Simulation summary

Q: What does r2SCAN give for C1 Fe1 Mn2 Sn1 [No. 123] (at 8 GPa)?
A: The theoretical band gap is 0.00 eV.

Q: What does MACE-MPA-0 (machine-learned potential) give for LaLuAl2O6 [I-42m] (remark: without LO-TO splitting)?
A: The highest zone-center phonon frequency is 748 cm⁻¹.

Task: estimate the PBEsol result for β-ZnP2O6 (-1% uniaxial strain along [010]).
Answer: energy relative to the unstrained cell 0.395 meV/atom and uniaxial stress, positive in tension -0.616 GPa

Q: What does PBE give for Ag2 In2 S1 Se3 [No. 5] (-2.25% uniaxial strain along [100])?
A: The energy relative to the unstrained cell is 1.344 meV/atom and the uniaxial stress, positive in tension is -0.643 GPa.

Task: estimate the PET-MAD-S 1.6 (machine-learned potential) result for F4 K1 Lu1 [No. 166].
Answer: formation energy -3.97 eV per atom

Q: What does PBEsol give for O4 Si1 Sn1 [No. 4]?
A: The density is 3.970 g/cm³, the mean distance to the nearest neighbour is 1.745 Å, the lattice constant a is 5.330 Å, the lattice constant b is 4.235 Å, the lattice constant c is 7.811 Å and the β of the conventional cell is 90.07 °.

Task: estimate the PBEsol result for Al2 Bi1 O6 Sc1 [No. 146].
Answer: lattice constant a 5.221 Å, lattice constant c 13.18 Å, density 6.464 g/cm³ and mean distance to the nearest neighbour 1.954 Å

Task: estimate the LDA result for Cd3 Se2 Te2 Zn1 [No. 8].
Answer: volume 28.8 Å³ per atom

Q: What does MACE-MPA-0 (machine-learned potential) give for C4 Ge7 Sn1 [No. 8]?
A: The formation energy is 0.51 eV per atom.

In the lab, unstrained SrSe (NaCl structure, Fm-3m) shows a smallest direct gap of 4.47 eV (2 K, at X).
Task: estimate the revPBE result for rock-salt SrSe [Fm-3m] (-2.4% uniaxial strain along [001]).
Answer: theoretical smallest direct gap 2.741 eV

Q: What does PBEsol give for Al5 Ni4 Pt1 [No. 123]?
A: The formation energy is -0.72 eV per atom.

Q: What does PBE give for Al4 N5 Y1 [No. 166]?
A: The mean electron effective mass is 0.49 electron masses.

Task: estimate the PBEsol+D3(BJ) result for Al1 Ga1 N2 [No. 156].
Answer: theoretical smallest direct gap 2.387 eV

Q: What does PBE+D3(BJ) give for Mo2Se3Te [P3m1] (-3% biaxial strain in the (0001) plane)?
A: The lattice constant a is 3.231 Å, the lattice constant c is 13.13 Å, the density is 7.780 g/cm³, the mean distance to the nearest neighbour is 2.545 Å, the shortest distance from Mo to its first shell of neighbours is 2.509 Å and the longest distance from Mo to its first shell of neighbours is 2.694 Å.

Q: What does SevenNet-0 (machine-learned potential) give for Ca2AlTaO6 [P4/mmm]?
A: The lowest optical phonon at the zone centre (negative if imaginary) is -46.14 cm⁻¹.

Q: What does PBE give for Mo1 S2 V1 [No. 164]?
A: The density of states within about 0.2 eV of the Fermi level is 0.748 states/eV per atom and the mean Fermi velocity is 4.370 10⁵ m/s.

Task: estimate the HSE06@PBE result for Al1 Ga1 In2 S6 [No. 187].
Answer: theoretical smallest direct gap 1.318 eV

Task: estimate the PBE result for Ge1 Ni2 Pt2 Si3 [No. 6] (+1.6% uniaxial strain along [010]).
Answer: volume 14.3 Å³ per atom

Measurements on unstrained CsPbBr1.5Cl1.5 (alloy, Pnma) find a band gap of 2.72 eV.
Task: estimate the HSE06@PBE result for Br3 Cl3 Cs2 Pb2 [No. 115] (+2% biaxial strain in the (001) plane, other dimensions held).
Answer: theoretical smallest direct gap 2.341 eV

Task: estimate the vdW-DF-C09 result for N2 O1 Si1 Ti1 [No. 9] (at 4 GPa).
Answer: volume 12.8 Å³ per atom

Task: estimate the rev-vdW-DF2 result for Hf1 Mo1 Si4 [No. 22].
Answer: density of states within about 0.2 eV of the Fermi level 0.307 states/eV per atom

Task: estimate the optB88-vdW result for Mg1 O6 Zn5 [No. 146].
Answer: formation energy -1.91 eV per atom

Task: estimate the r2SCAN+D3(BJ) result for B5 In1 N5 P1 [No. 156].
Answer: density of states within about 0.4 eV of the Fermi level 0.141 states/eV per atom

Experimentally, SiO2 (P42/mnm) at ambient pressure has an optical gap of 8.75 eV (single crystal, 290 K, optical absorption threshold).
Task: estimate the HSE06@PBE result for stishovite (SiO2) (at 8 GPa).
Answer: theoretical smallest direct gap 7.892 eV

Task: estimate the vdW-DF-C09 result for Ag2 In1 Lu1 [No. 225] (remark: doubtful: it includes the strain energy of another functional's geometry).
Answer: formation energy -0.33 eV per atom

Task: estimate the rSCAN result for Cd1 Mn1 Te2 [No. 6] (remark: doubtful: it includes the strain energy of another functional's geometry).
Answer: formation energy -0.56 eV per atom

Q: What does PBEsol give for Cu1 Pt7 [No. 225]?
A: The formation energy is -0.08 eV per atom.

Task: estimate the PBEsol result for C5 Ti1 W3 Zr1 [No. 160] (+2.4% biaxial strain in the (0001) plane, other dimensions held).
Answer: mean distance to the nearest neighbour 2.211 Å, shortest distance from Zr to its first shell of neighbours 2.300 Å and longest distance from Zr to its first shell of neighbours 2.351 Å

Q: What does PBE give for Ba2 In1 O6 Ta1 [No. 123]?
A: The bulk modulus is 136 GPa.

Q: What does PET-OMat-S (machine-learned potential) give for Co1 Ge7 Ni7 Si1 [No. 8] (remark: without LO-TO splitting)?
A: The highest zone-center phonon frequency is 361 cm⁻¹.

Task: estimate the PBEsol result for α-GeTe [No. 160] (-1.5% biaxial strain in the (11-20) plane, other dimensions held).
Answer: mean distance to the nearest neighbour 2.809 Å, shortest distance from Te to its first shell of neighbours 2.809 Å and longest distance from Te to its first shell of neighbours 3.083 Å

Q: What does PBE give for Li7 Na1 O4 [No. 215] (+4.5% shear strain between [110] and [001])?
A: The energy relative to the unstrained cell is 0.960 meV/atom and the shear stress is 0.680 GPa.